First-principles data

As measured, Tb2Ba3P4S16 (Pbcn) has a = 19.113, b = 10.261, c = 12.616 Å (293 K, diffraction, on the paper's own axes).
Task: estimate the rev-vdW-DF2 result for Tb2Ba3P4S16 in Pbcn.
Answer: lattice parameter along the a axis 19.058 Å, b-axis lattice constant 10.246 Å and cell length c 12.610 Å

Experiment gives Rh3Ce (Pm-3m) a = 4.037 Å (Cu3Au type).
Q: What does HSEsol give for Rh3Ce in Pm-3m?
A: The lattice parameter along the a axis is 3.972 Å.